First-principles data

According to r2SCAN+DMFT at 600 K with U = 10 eV and J = 1.09 eV, paramagnetic, with an assumed rate for phonons, SrLaNiO4 [I4mm] (u: 10.0, j: 1.09, double counting: following, bands: r2scan, kelvin: 600) has a paramagnetic ρ<sub>DMFT</sub>(600 K) of 268 μΩ·cm.
According to r²SCAN, Co2OsSi4 [I41/a] has a ρ of 7.75 g/cm^3, an energy relative to the most stable decomposition products of 144 meV per atom, an E<sub>coh</sub> per atom of 5.51 eV atom⁻¹ and a density of states at the Fermi energy of 0.01 per eV per atom.
According to r²SCAN, Ti<sub>3</sub>Nb<sub>2</sub>CN<sub>4</sub> [R-3m] has an enthalpy of formation of -1.51 eV atom⁻¹.
According to r²SCAN, the (0001) surface of CuScTe2 [P3m1] (remark: may be polar) has an E<sub>surf</sub> of 0.19 J/m2.
At the r2SCAN+U with independent particles and HSE06's gap, where absorption reaches 1 per μm level, MnPdO4 [P2/c] (gap: HSE06, wavelength: 193, thickness: 500) (remark: by direct transitions alone, 0.18 eV above the indirect gap) shows a photon energy at which the absorption coefficient reaches 1 μm⁻¹ of 1.95 eV.
According to r2SCAN+U, TiTaVO<sub>6</sub> [I4<sub>1</sub>md] has an average volume per atom of 10.9 Å³ per atom.
According to r²SCAN, the Cs<sub>2</sub>Li<sub>2</sub>HfO<sub>4</sub> (001) surface [Cmce] has an E<sub>surf</sub> of 0.37 J/m2.
At the HSE level, ordered TlAs<sub>0.5</sub>P<sub>0.5</sub> [I-42d] shows an enthalpy of formation of 0.11 eV atom⁻¹.
According to G0W0@r2SCAN, with spin-orbit coupling where it matters, averaged at 300 K, over all directions, PbTa<sub>2</sub>O<sub>6</sub> [P4/mmm] has an average electron effective mass (G0W0) of 0.48 m0.
At the r²SCAN level, the (021) surface of TiGeO4 [P2/c] shows an E<sub>surf</sub> of 1.16 J/m2.
At the r2SCAN+U level, CdVO<sub>3</sub> [Pnma] shows a ρ of 5.22 g/cm^3 and an energy relative to the most stable decomposition products of -13 meV per atom.
According to r2SCAN+rVV10, the (210) surface of PdO2 [Pnnm] (remark: may be polar) has an E<sub>surf</sub> of 1.83 J/m2.
According to r2SCAN+U, FeO [Ama2] has a rigidity modulus of 32 GPa and a modulus of elasticity of 89 GPa. In experiments on FeO (wüstite, Fm-3m), the shear modulus is 47 GPa (298 K, polycrystalline average).
At the HSE level, Pb<sub>4</sub>Sn<sub>2</sub>Ta<sub>2</sub>O<sub>13</sub> [Imm2] shows a computed band gap of 2.47 eV.
At the HSE level, LiNbO3-type MgGeO<sub>3</sub> shows an average volume per atom of 9.4 Å³ per atom. When MgGeO3 (C2/c) is measured, the volume is 10.88 Å³/atom (293 K, diffraction).
According to GGA-PBEsol, ZrMoGe [I4/mmm] has a bulk elastic modulus of 171 GPa.
At the Boltzmann equation in PET-MAD, on a structure that the potential relaxed and DFT didn't level, ordered Mg<sub>0.75</sub>Zn<sub>0.25</sub>S [P-43m] (temperature: 300) shows a fractional contribution of the wave-like channel to κ<sub>ph</sub> at T = 300 K from the BTE using a machine-learning potential (MLP) of 1.48 %, a 4-phonon scattering normalised by total scattering for heat-transporting modes at 300 K (phonon Boltzmann equation, MLFF) of 8.3 %, a κ-weighted median phonon MFP (MLIP, BTE, 300 K) of 93.0 nm, an aa component of the lattice thermal conductivity tensor at 300 K (phonon Boltzmann equation, ML interatomic potential) of 20.97 W/(m·K), a bb component of the lattice thermal conductivity tensor at 300 K (BTE with MLIP force constants) of 20.97 W/(m·K) and a lattice thermal conductivity κ<sub>L</sub> in the c direction at 300 K from the phonon BTE with a machine learning interatomic potential of 20.97 W/(m·K).
According to HSE, MgSi<sub>8</sub>C<sub>8</sub> [R-3m] has a net magnetization of 0.00 Bohr magnetons per atom.
At the GGA-PBEsol level, Pt<sub>3</sub>Ga<sub>2</sub> [R-3] shows a ρ of 14.60 g/cm^3 and a density of states at the Fermi energy of 0.28 per eV per atom.
According to r2SCAN+D4, with independent particles, NbW<sub>2</sub>B<sub>3</sub> [Cmcm] has a film extinction coefficient at 248 nm of 2.46 and a film n at 248 nm of 2.87.
According to BSE on r2SCAN, Ca<sub>2</sub>(O<sub>2</sub>)Cl<sub>2</sub> [C2/m] has a X-ray linear dichroism (XLD) at the oxygen K edge of 15.69 Mb and a redshift of the first oxygen K-edge peak from the conduction band onset by the Bethe-Salpeter equation of 4.7 eV.
At the r2SCAN+U level, PtVO<sub>4</sub> [I4<sub>1</sub>md] shows a ρ of 8.29 g/cm^3 and an energy relative to the most stable decomposition products of -4 meV per atom.
According to linear response in r2SCAN, MoTc<sub>4</sub>Si<sub>3</sub> [C2/m] has an electron-phonon interaction constant λ of 1.11.
At the r2SCAN with the coupling to phonons level, NiBeSi [F-43m] shows an electronic specific heat coefficient γ calculated with r2SCAN of 5.55 mJ/(mol K²).
According to r2SCAN+U, Ta<sub>2</sub>V<sub>4</sub>O<sub>9</sub> [R-3c] has a bulk elastic modulus of 201 GPa.
According to r2SCAN+rVV10, 1T-SnSe<sub>2</sub> has a ρ of 5.82 g/cm^3, an energy relative to the most stable decomposition products of -67 meV per atom and an E<sub>coh</sub> per atom of 3.40 eV atom⁻¹. As measured, it has a density of 6.01 g/cm³ (trigonal) and a cohesive energy of 3.03 eV per atom (heats of formation).
At the r2SCAN+rVV10 level, ScGeSb [P4/nmm] shows an enthalpy of formation of -0.57 eV atom⁻¹.
According to vdW-DF-cx, Na5Ca2LaN2 [P3m1] has a net magnetization of 0.00 Bohr magnetons per atom.
At the r²SCAN level, the TlV<sub>3</sub>O<sub>8</sub> (10-2) surface [P2<sub>1</sub>/m] shows an E<sub>surf</sub> of 0.27 J/m2.
At the r2SCAN+rVV10 level, the (100) surface of GeSiS3 [P21/c] shows an E<sub>surf</sub> of 0.14 J/m2.
According to strained cells' levels (r2SCAN, without spin-orbit coupling), Cd4BeTe5 [I-4] has a conduction-band deformation potential of 5.5 eV.
At the r2SCAN+D4 level, PtGa<sub>2</sub>V<sub>2</sub>Te<sub>7</sub> [P6<sub>3</sub>/mmc] shows a largest local moment of 2.45 μ_B, a spontaneous magnetization of 0.00 T and an energy of the lowest non-ferromagnetic order relative to the ferromagnetic state of -79 meV per magnetic atom.